Calculated properties

- monoclinic Ir₄In₃Sn₃ (space group #10): PBEsol average DOS within approximately ±0.2 eV of the Fermi level 0.393 states/eV per atom, G_VRH 51.92 GPa, polycrystalline Young's modulus (Hill) 139.8 GPa, Poisson's ratio (Hill) 0.346, longitudinal wave velocity of the polycrystalline aggregate 4.174 km/s, speed of sound (shear waves, polycrystal) 2.026 km/s
- rhombohedral CoPd (space group #166), at 3 GPa: MN15-L average DOS within approximately ±0.2 eV of the Fermi level 0.880 states/eV per atom, Fermi velocity averaged over the Fermi surface 4.179 10⁵ m/s, spin polarisation in the vicinity of the Fermi level -75.29 %, largest local magnetic moment (spin contribution) 2.198 Bohr magnetons [observed: CoPd (phase not stated) at ambient pressure: ordered moment = 2 μB (for Co, neutron diffraction)]
- tetragonal HfTaV₂Ge₂ (space group #99): PBEsol average DOS within approximately ±0.2 eV of the Fermi level 0.405 states/eV per atom, G_VRH 64.03 GPa, polycrystalline Young's modulus (Hill) 172.4 GPa, elastic constant C11 232.4 GPa, elastic constant C12 213.3 GPa, elastic constant C13 109.4 GPa
- RbRuS2 (space group C2/c), at 1.5 GPa: HSE06 (remark: doubtful: the average over energy may be far from the value at the Fermi level itself, and can even change the other way) average DOS within approximately ±0.2 eV of the Fermi level 0.175 states/eV per atom
- rhombohedral SbNiF₆ (space group #148), at 6 GPa: WC average DOS within approximately ±0.2 eV of the Fermi level 0.337 states/eV per atom, spin polarisation in the vicinity of the Fermi level -64.09 %, largest local magnetic moment (spin contribution) 1.460 Bohr magnetons
- chalcopyrite CuTlTe₂, [100]–[001] shear strain: +2.25%: r2SCAN average DOS within approximately ±0.2 eV of the Fermi level 0.086 states/eV per atom, strain energy per atom 1.269 meV atom⁻¹, τ 0.561 GPa
- monoclinic Ir₅NiGe₄ (space group #6), using the Co₅NiGe₄ cell parameters: r2SCAN average DOS within approximately ±0.2 eV of the Fermi level 0.581 states/eV per atom
- LaCoIrAsP (space group C222): optB86b-vdW average DOS within approximately ±0.2 eV of the Fermi level 0.683 states/eV per atom
- Ta3Pd2 (space group I4/mmm): LAK average DOS within approximately ±0.2 eV of the Fermi level 0.642 states/eV per atom
- rhombohedral SbTiO₃ (space group #160): MS2 average DOS within approximately ±0.2 eV of the Fermi level 0.727 states/eV per atom, spin polarisation in the vicinity of the Fermi level 98.92 %, largest local magnetic moment (spin contribution) 0.892 Bohr magnetons
- A15 Mo3Pt (space group Pm-3n), +2% biaxial strain in the (001) plane: AM05 average DOS within approximately ±0.2 eV of the Fermi level 1.091 states/eV per atom
- orthorhombic Lu₅BiSe₄ (space group #71), using the Sc₅BiSe₄ cell parameters: r2SCAN average DOS within approximately ±0.2 eV of the Fermi level 0.380 states/eV per atom, G_VRH 45.30 GPa, polycrystalline Young's modulus (Hill) 120.2 GPa, Poisson's ratio (Hill) 0.327, longitudinal wave velocity of the polycrystalline aggregate 4.061 km/s, speed of sound (shear waves, polycrystal) 2.058 km/s
- Ti2Cr2C3N (space group R-3m): WC average DOS within approximately ±0.2 eV of the Fermi level 0.461 states/eV per atom
- monoclinic PdPtB (space group #10), +0.75% isotropic strain within the (001) plane: OFR2 average DOS within approximately ±0.2 eV of the Fermi level 0.275 states/eV per atom
- hexagonal PdPt₂CoGe₂ (space group #187): r2SCAN average DOS within approximately ±0.2 eV of the Fermi level 0.534 states/eV per atom
- C15 ZrCo₂ (space group #227): r2SCAN average DOS within approximately ±0.2 eV of the Fermi level 1.209 states/eV per atom
- orthorhombic Au₄AgGa (space group #65): r2SCAN+rVV10 average DOS within approximately ±0.2 eV of the Fermi level 0.296 states/eV per atom
- tetragonal Rh₄Zn₃Bi (space group #139): optB88-vdW average DOS within approximately ±0.2 eV of the Fermi level 0.260 states/eV per atom
- tetragonal Sc₄Li₃Zn (space group #123): PBEsol average DOS within approximately ±0.2 eV of the Fermi level 1.345 states/eV per atom, G_VRH 22.31 GPa, polycrystalline Young's modulus (Hill) 57.25 GPa, elastic constant C11 64.91 GPa, elastic constant C12 38.76 GPa, elastic constant C13 35.43 GPa
- Fe₂AlB₂ MAB phase, uniaxial strain ∥ [100]: +3.6%: WC average DOS within approximately ±0.2 eV of the Fermi level 0.435 states/eV per atom, spin polarisation in the vicinity of the Fermi level -5.38 %, largest local magnetic moment (spin contribution) 1.288 Bohr magnetons [observed: unstrained Fe2AlB2 (Cmmm): ordered moment = 1.22 μB (for Fe, 5 K, SQUID saturation magnetization per Fe atom)]
- hexagonal V₄C₂GaSn (space group #187): HSE06 average DOS within approximately ±0.2 eV of the Fermi level 0.403 states/eV per atom, G_VRH 114.6 GPa, polycrystalline Young's modulus (Hill) 286.3 GPa, elastic constant C11 324.6 GPa, elastic constant C12 104.8 GPa, elastic constant C13 136.6 GPa
- Ti4Mo3 (space group Cm), -2% biaxial strain in the (010) plane: HSE12 average DOS within approximately ±0.2 eV of the Fermi level 0.679 states/eV per atom
- Ti2Rh2In (space group P4/mbm): r2SCAN average DOS within approximately ±0.2 eV of the Fermi level 0.738 states/eV per atom
- cubic WRhCoCu (space group #216): PBEsol average DOS within approximately ±0.2 eV of the Fermi level 0.899 states/eV per atom, Fermi velocity averaged over the Fermi surface 2.092 10⁵ m/s, spin polarisation in the vicinity of the Fermi level 19.00 %, largest local magnetic moment (spin contribution) 0.439 Bohr magnetons